Calculated properties

BaZn₃ (P6₃/mmc)
functional: r²SCAN
density of electronic states at εF: 0.46 per eV per atom

PbPt₅Si (P4/mmm)
functional: r²SCAN
volume per atom: 16.4 Å³/atom

Ca2Pd3Ag (P63/mmc)
functional: r²SCAN
real part of the relative permittivity at 633 nm: -1.8
absorptive part ε2 of the complex permittivity for 633 nm light: 14

HfMn (Pm-3m)
functional: r²SCAN
intraband plasma frequency: 6.26 eV
Fermi velocity vF (rms): 4.01 ×10⁵ m/s
ρ0λ product: 5.80 ×10⁻¹⁶ Ω m²
transport spin polarisation: 8 %

CsSe₂Ti (C2/c)
functional: HSE
computed energy band gap: 1.90 eV

skutterudite Ge₃Rh₂S₃
functional: r²SCAN+SOC
hole-band spin splitting: 0.00 meV
VB spin-splitting coefficient α: 0.00 eV Å
conduction-band spin splitting: 0.00 meV
k-linear conduction-band spin-splitting coefficient: 0.00 eV Å

Cl₅KMnSr (C2/c)
functional: r²SCAN+U+rVV10
hole effective mass at 7° from the normal to the bc plane: 2.3 mₑ
hole effective mass along [010]: 5.0 mₑ
hole effective mass at 7 degrees from the crystallographic c direction: 6.8 mₑ

CrNb₂O₆ (C2/m)
functional: r²SCAN+U
minimum Nb–O interatomic distance: 1.80 Å
minimum Cr–O interatomic distance: 2.01 Å

Cu₂Mg₂(PO₄)₂(OH)₂·5H₂O (C2/c)
functional: r²SCAN+rVV10
volume per atom: 8.7 Å³/atom
experiment: volume = 8.86 Å³/atom (diffraction)

Ag2Ni2TeO6 (C2/m)
functional: r²SCAN+U
remark: elastically unstable
single-crystal elastic constant C46: 5.5 GPa

Br₆CsMnSe (P1)
functional: r²SCAN+U+rVV10
principal EFG component Vzz at the Cs site: -4.16 ×10²¹ V/m²
ηQ(Cs): 0.61
magnitude of CQ(Cs): 0.345 MHz
Cs NQR frequency ν_NQR (highest line): 0.071 MHz
principal EFG component Vzz at the Mn site: -4.54 ×10²¹ V/m²
ηQ(Mn): 0.78

Al₃Au₂HfIrZr₂ (Amm2)
functional: r²SCAN
Fermi-level density of states g(EF) in the presence of SOC: 0.46 per eV per atom